First-principles data

## Sc6CoNi2 (Immm, no. 71)
r²SCAN results
maximum magnetic moment on an individual atom: 1.36 Bohr magnetons
magnetization: 0.00 T
Fermi-level spin polarization magnitude: 0.00 %
energy advantage of parallel spin alignment over the best alternative arrangement: -24 meV per magnetic atom

## Sc3ZrO6 (P2_1/m, no. 11)
r2SCAN+rVV10 results
formation enthalpy: -3.7 eV atom⁻¹

## CdAl4Sb4S(0001) surface (R3m, no. 160)
r2SCAN+rVV10 results
remark: may be polar
surface energy per unit area: 0.9 J/m2

## Y3Co (Pnma), (010) surface
RPBE results
remark: on (010), O next to Y, H to Co and Y
dissociative chemisorption energy of H2O with fragments on neighbouring sites at the RPBE level: -2.52 eV

## AlB2-type CrB2
r²SCAN results
maximum magnetic moment on an individual atom: 1.91 Bohr magnetons
magnetization: 0.00 T
Fermi-level spin polarization magnitude: 0.00 %
energy advantage of parallel spin alignment over the best alternative arrangement: -28 meV per magnetic atom
observed: ordered moment 0.5 μB (hexagonal C32 (AlB2-type), single crystal, for Cr, neutron scattering)

## ZnSnBi2 (I-42d)
r2SCAN+rVV10 results
remark: with most of the surface rearranged
degree of elongation of the equilibrium particle shape: 1.04
Wulff shape flatness: 1
surface area fraction of the dominant form on the equilibrium crystal shape: 51 %
weighted surface energy of the Wulff shape: 0.525 J/m2
formation energy E_f of 5 nm NPs: 0.214 eV atom⁻¹
Wadell sphericity of the Wulff polyhedron: 0.97

## Nd3N2SeBr (Pnma)
r2SCAN+D4 results
modulus of rigidity: 18 GPa
Young's modulus: 48 GPa

## Ag16PbMg7Ge8O32(112) surface (I-4, no. 82)
r²SCAN results
surface energy per unit area: 0.9 J/m2

## Ge5SeS4 (P2_1/c, no. 14)
r2SCAN+rVV10 results
volume: 22 Å³/atom

## Bi3CoNb12O36 (P1)
r²SCAN results
density ρ: 5.72 g/cm^3
energy relative to competing phases: 51 meV atom⁻¹
crystal binding energy relative to isolated atoms: 6.23 eV atom⁻¹

## HfZr4N5(310) surface (I4/m, no. 87)
r²SCAN results
energy of fluorine adsorption with the regularized-restored SCAN (r²SCAN) functional: -2.723 eV

## KAgZrS3 (P2_1/m, no. 11)
r²SCAN results
net magnetic moment μ: 0.0 Bohr magnetons per atom

## Lu2CoAl4Ge2 (I4/mmm)
r²SCAN results
formation enthalpy: -0.6 eV atom⁻¹

## CrHf15O32 (P1, no. 1)
r²SCAN results
density ρ: 10.10 g/cm^3
energy relative to competing phases: 45 meV atom⁻¹
crystal binding energy relative to isolated atoms: 7.61 eV atom⁻¹

## La3Ir2Ga3 (Cmcm)
r²SCAN results
density ρ: 9.10 g/cm^3
energy relative to competing phases: 35 meV atom⁻¹
crystal binding energy relative to isolated atoms: 5.12 eV atom⁻¹
density of states at the Fermi level: 0.72 per eV per atom

## Sc2HfN3(001) surface (I4/mmm, no. 139)
r²SCAN results
remark: on (001), N next to Sc, H to N
r²SCAN co-adsorption energy of adjacent NH3 fragments: -0.17 eV

## Mg2Rh (I4/mmm, no. 139)
OFR2 results
volume: 17 Å³/atom

## SnNbO4 (C2/c, no. 15)
HSE results
net magnetic moment μ: 0.0 Bohr magnetons per atom

## NiZr2S4 (Cm, no. 8)
r²SCAN results
modulus of rigidity: 45 GPa
Young's modulus: 113 GPa

## Pa15SbN16 (Im-3m, no. 229)
r²SCAN results
volume: 15 Å³/atom

## Y6CuAg2 (P-62m)
r2SCAN+rVV10 results
formation enthalpy: -0.1 eV atom⁻¹

## AgRuF7 (P2_1/c, no. 14)
r2SCAN+rVV10 results
maximum magnetic moment on an individual atom: 1.54 Bohr magnetons
magnetization: 0.00 T
energy advantage of parallel spin alignment over the best alternative arrangement: -17 meV per magnetic atom

## KIn2Bi3(111) surface (P-42_1m, no. 113)
r2SCAN+rVV10 results
surface energy per unit area: 0.4 J/m2

## MgSnAsP (I2_12_12_1, no. 24), argon in an interstitial position
r2SCAN+rVV10, against HSE06's band edges results
donor ionization energy ΔED from the conduction band edge: 1.39 eV
min(ET − EV, EC − ET) for the deepest defect level: 0.32 eV